{"compound": "Ti₃C₂Si MAX phase", "measured": "volume 11.96 Å³/atom (diffraction)", "method": "DFT (r2SCAN)", "V/N [Å^3/atom]": 12.0}
{"compound": "CdInGaSe2Te2", "space_group": "C2", "system": "at 2 GPa", "method": "PET-MAD-S 1.6 (machine-learned potential)", "V/N [Å^3/atom]": 29.6}
{"compound": "PtGe2", "space_group": "Fm-3m", "method": "TM", "DOS within ~0.2 eV of EF [states/eV per atom]": 0.436, "average electron speed at the Fermi level [10⁵ m/s]": 6.961}
{"compound": "carbon disulphide", "space_group": "No. 167", "system": "under 8 GPa", "method": "B3PW91", "computed bandgap energy [eV]": 2.84}
{"compound": "CuKH₂", "space_group": "No. 122", "method": "DFT (r2SCAN)", "mh* (harmonic average over directions) [m_0]": 0.673}
{"compound": "PbSiC", "space_group": "Cm", "method": "DFT (r2SCAN)", "remark": "doubtful: two programs disagree under PBEsol", "cell angle beta (conventional cell) [deg]": 110.4}
{"compound": "Ag₄AuPd₃Sc₄", "space_group": "No. 44", "method": "LAK", "remark": "doubtful: it includes the strain energy of another functional's geometry", "E_form [eV/atom]": -0.47}
{"compound": "WNbTa₂O₆", "space_group": "No. 146", "method": "TM", "E_form [eV/atom]": -1.99}
{"compound": "CoFe₂Au₆Zr₃", "space_group": "No. 12", "system": "cell parameters taken from Zr₃Ir₆Fe₂Co", "method": "DFT-PBEsol", "remark": "without LO-TO splitting", "maximum zone-center phonon frequency (no LO-TO splitting) [cm⁻¹]": 272}
{"compound": "ordered GaSb₀.₂As₀.₈", "space_group": "No. 82", "method": "hybrid DFT (HSE06)", "V/N [Å^3/atom]": 24.0}
{"compound": "In₂MgGeO₆", "space_group": "No. 148", "method": "hybrid DFT (HSE06)", "mass per unit volume [g/cm³]": 6.421, "nearest-neighbor distance averaged over all atoms [Å]": 1.955, "a-axis lattice constant [Å]": 5.312, "cell parameter along the c axis [Å]": 13.42, "In-site bond length averaged over the 3 nearest neighbours [Å]": 2.079}
{"compound": "WPt2", "space_group": "Immm", "system": "at 8 GPa", "method": "hybrid DFT (HSE06)", "remark": "without LO-TO splitting", "maximum zone-center phonon frequency (no LO-TO splitting) [cm⁻¹]": 203}
{"compound": "Ga₅In₃P₂As₆", "space_group": "No. 160", "system": "(0001) plane strained biaxially by +1.6%, remaining dimensions unchanged", "method": "DFT-PBEsol", "remark": "without LO-TO splitting", "maximum zone-center phonon frequency (no LO-TO splitting) [cm⁻¹]": 340}
{"compound": "Ba2Bi2O2TeS2", "space_group": "C2/m", "method": "hybrid DFT (HSE06)", "V/N [Å^3/atom]": 27.7}
{"compound": "Sr₂CN₂F₂", "space_group": "No. 164", "method": "DFT-PBEsol", "C33 [GPa]": 124.1, "C44 [GPa]": 7.94, "Hill-averaged Poisson ratio": 0.383, "polycrystalline P-wave velocity [km/s]": 4.983, "S-wave velocity of the polycrystalline material [km/s]": 2.173, "Debye temperature from elastic constants [K]": 286.5}
{"compound": "MoSi2-type PdTi₂", "system": "uniaxially strained by -1.5% along [100]", "method": "DFT-PBEsol", "lowest ω_opt(Γ) (< 0 if imaginary) [cm⁻¹]": 157.8}
{"compound": "ordered GaAs₀.₅Sb₀.₅", "space_group": "No. 8", "system": "uniaxially strained by -3% along [100]", "method": "PET-OMat-S (machine-learned potential)", "ΔE vs. the undeformed cell [meV atom⁻¹]": 7.535, "applied uniaxial stress (σ > 0 for tension) [GPa]": -2.993}
{"compound": "CsCl-type PdLi", "space_group": "Pm-3m", "measured": "volume 13.31 Å³/atom (diffraction)", "method": "HSE12s+SOC", "V/N [Å^3/atom]": 13.2}
{"compound": "In2Br4ICl", "space_group": "Cm", "method": "rVV10", "VRH shear modulus G [GPa]": 8.35, "isotropic Young's modulus in the Voigt–Reuss–Hill (VRH) scheme [GPa]": 21.55, "Hill-averaged Poisson ratio": 0.290}
{"compound": "SnGe2Si5", "space_group": "R3m", "method": "DFT-PBEsol", "V/N [Å^3/atom]": 22.3}
{"compound": "Rb2MgGeTe4", "space_group": "I-42m", "method": "DFT-PBEsol", "E_form [eV/atom]": -0.68}
{"compound": "hcp rubidium", "method": "DFT-PBEsol", "lowest ω_opt(Γ) (< 0 if imaginary) [cm⁻¹]": 19.93}
{"compound": "BaB₂ZrS₃O₃", "space_group": "No. 1", "method": "DFT-PBEsol", "remark": "without LO-TO splitting", "maximum zone-center phonon frequency (no LO-TO splitting) [cm⁻¹]": 1227}
{"compound": "Hf₂Se₂TeS", "space_group": "No. 6", "method": "r2SCAN+D3(BJ)", "V/N [Å^3/atom]": 26.4}
{"compound": "In3GaAs4", "space_group": "R3m", "system": "on the lattice of In3GaP4", "measured": "unstrained In3GaAs4 (alloy, F-43m): band gap 0.57 eV (13 K, photoluminescence)", "method": "LAK", "computed bandgap energy [eV]": 0.83}
{"compound": "BaCsCl₃", "space_group": "No. 127", "method": "hybrid DFT (HSE06)", "V/N [Å^3/atom]": 40.7}
{"compound": "PtTiSc₂N", "space_group": "No. 123", "method": "PET-OMat-S (machine-learned potential)", "lowest ω_opt(Γ) (< 0 if imaginary) [cm⁻¹]": 61.52}
{"compound": "Ir₂BaSb₂", "space_group": "No. 139", "method": "DFT-PBEsol", "DOS within ~0.2 eV of EF [states/eV per atom]": 0.545, "VRH shear modulus G [GPa]": 36.96, "isotropic Young's modulus in the Voigt–Reuss–Hill (VRH) scheme [GPa]": 95.47, "C11 [GPa]": 147.0, "C12 [GPa]": 63.74, "C13 [GPa]": 55.44}
{"compound": "TiZrHfS₆", "space_group": "No. 8", "method": "TASK", "mh* (harmonic average over directions) [m_0]": 0.797}
{"compound": "Fe₂Sb₂O₇", "space_group": "No. 12", "system": "cell parameters taken from Fe₂As₂O₇", "method": "DFT (r2SCAN)", "remark": "doubtful: it relaxed to a cell whose proportions differ from the given one's by over 8%", "lowest ω_opt(Γ) (< 0 if imaginary) [cm⁻¹]": -1022}
{"compound": "Hg₂Cd₂MgTe₅", "space_group": "No. 160", "method": "DFT (LDA)", "E_form [eV/atom]": -0.37}
{"compound": "TlGeSbI₆", "space_group": "No. 149", "method": "DFT-PBEsol", "Debye temperature from elastic constants [K]": 96.47}